Calculated properties

r2SCAN+rVV10 predicts that Lu₂PtTe₂ (R-3m) has a cell volume per atom of 29.2 Å^3/atom.
r²SCAN gives KNaPbCd₃O₆ (P3₁12) a cell volume per atom of 13.7 Å^3/atom.
r2SCAN+rVV10 gives LaBN₂ (P2₁) a cell volume per atom of 13.0 Å^3/atom. As measured, LaBN2 (P-1) has a volume of 12.64 Å³/atom (diffraction).
r²SCAN gives Be2Ge5N8 (Pmn21) a cell volume per atom of 10.5 Å^3/atom.
r²SCAN predicts that Fe₅RhO₉ (P3c1) has a cell volume per atom of 10.1 Å^3/atom.
r2SCAN+U predicts that Ba10Mg2Al2RuTa2W3O30 (Immm) has a cell volume per atom of 13.1 Å^3/atom.
r2SCAN+rVV10 predicts that Rb4Cd7In3Sb13 (R3m) has a cell volume per atom of 33.0 Å^3/atom.
r²SCAN gives GeTeO₅ (C2/c) a cell volume per atom of 13.1 Å^3/atom.